DFT results

CHGNet 0.3.0 (machine-learned potential) run on CoGaF6 (space group R-3) finished: volume = 12 Å³/atom
PBEsol+SOC run on PtCu2 (space group P-3m1) finished: volume = 13 Å³/atom
PBEsol run on CsMg4Sb3 (space group P4/mmm), at 2 GPa finished: volume = 29 Å³/atom
PET-MAD-S 1.6 (machine-learned potential) run on Sc2SbS (space group R3m) finished: volume = 22 Å³/atom
r2SCAN-L run on TiRh5 (space group Cmmm), +2% uniaxial strain along [001] finished: volume = 14 Å³/atom
PET-OMAD-S (machine-learned potential) run on AlGa2Ge (space group P4/mmm) finished: volume = 18 Å³/atom
r²SCAN run on AgAlSnTe4 (space group I-4) finished: volume = 34 Å³/atom
rVV10 run on solid hydrogen peroxide (HO), at 6 GPa finished: volume = 7 Å³/atom [expt.: HO (P41212) at ambient pressure: volume = 8.24 Å³/atom (diffraction)]
rVV10 run on RuAuSn4 (space group P4/mmm) finished: volume = 24 Å³/atom
PBEsol run on Mg3HgTe4 (space group P-43m) finished: volume = 34 Å³/atom
N12 run on Si3P4 (space group P31c) finished: volume = 20 Å³/atom
PBEsol run on magnesium carbodiimide (space group R-3m), -3% uniaxial strain along [11-20] finished: volume = 11 Å³/atom
r²SCAN run on chalcopyrite BeGeN2 finished: volume = 9 Å³/atom
rVV10 run on Bi2P2Te4I3Br (space group Cm) finished: volume = 35 Å³/atom
PET-OMAD-S (machine-learned potential) run on Ba2LaTaO6 (space group C2/m), -1% biaxial strain in the (001) plane finished: volume = 16 Å³/atom
r²SCAN run on MoNbNi (space group Ima2) finished: volume = 15 Å³/atom